Calculated properties

- K₉Fe₂Sn₂ [Cmcm]: DFT (PBE) lattice constant a 6.226 Å, lattice constant b 10.78 Å, lattice constant c 34.41 Å
- ordered CdSnS₁.₅Se₀.₅ [Pm]: rSCAN calculated smallest direct gap 0.374 eV
- Na₂MgC₂O₆ [R3̄]: DFT (PBEsol) static permittivity 7
- Hf₃S₄Se₂, two-dimensional (2D) nanosheet, biaxially strained in plane by +1.5%: DFT (PBEsol) hole mass (harmonic mean over directions) 0.218 m_e
- NaAlGe [F4̄3m]: DFT-LDA energy of formation -0.1 eV per atom
- YNbO₄ [P4̄m2]: DFT (PBEsol) density 6.041 g/cm³, mean distance to the nearest neighbour 2.088 Å, lattice constant a 3.555 Å, lattice constant c 5.347 Å, mean distance from the Y site to its 4 nearest neighbours 2.164 Å [observed: YNbO4 (β-fergusonite, C2/c): density 5.57 g/cm³ (calculated from cell)]
- PbSrHf₂O₆ [Fm3̄m]: SevenNet-l3i5+D3(BJ) (machine-learned potential) elastic Debye temperature 443.6 K
- cubic CsGeI₃ [Pm3̄m]: DFT (r2SCAN) volume 42 Å³ per atom [observed: CsGeI3 (R3m): volume 42.79 Å³/atom (293 K, diffraction)]
- α-Sn [Fd3̄m], at 0.5 GPa: DFT (r2SCAN) volume 35 Å³ per atom [observed: Sn (Fd-3m) at ambient pressure: volume 34.19 Å³/atom (diffraction)]
- ordered MoSe₀.₂₅Te₁.₇₅ [Pm]: rev-vdW-DF2 density 7.575 g/cm³, mean distance to the nearest neighbour 2.684 Å, lattice constant a 6.067 Å, lattice constant b 3.505 Å, lattice constant c 13.98 Å, β of the conventional cell 90.05 °
- CsInCl2 [Cmcm]: DFT (PBE) volume 38 Å³ per atom
- Ga₅AlN₆ [R3]: HSE06@PBE calculated band gap 3.6 eV
- tetragonal ZnF₂: DFT (PBE) lowest optical phonon at the zone centre (negative if imaginary) 71.41 cm⁻¹, mean electronic relative permittivity 2.567, long-wavelength refractive index (mean over directions) 1.602 [observed: refractive index 1.497 (rutile, single crystal)]
- K2NiF4-type Sr₂SnO₄ [I4/mmm], (110)-plane biaxial strain: -0.8%: DFT (PBEsol) volume 15 Å³ per atom
- AgNi3In2 [P-6m2]: RPBE density of states within about 0.2 eV of the Fermi level 0.624 states/eV per atom
- ordered PbZr₀.₅Ti₀.₅O₃ [Amm2]: DFT (PBEsol) lattice constant a 7.934 Å, lattice constant b 5.771 Å, lattice constant c 5.939 Å, density 7.933 g/cm³, mean distance to the nearest neighbour 2.013 Å